Calculated properties

3R-niobium(IV) sulfide [R3m]; r2SCAN+D3(BJ); unit-cell parameter a 3.333 Å; lattice parameter c 18.19 Å; mass density 4.471 g/cc; ⟨dNN⟩ 2.472 Å; mean interlayer spacing ⟨d⟩ 6.063 Å; vs expt.: a = 3.335, c = 17.86 Å (rhombohedral layered (3R type), ceramic, powder XRD), density 4.4 g/cm³ (rhombohedral, 298 K)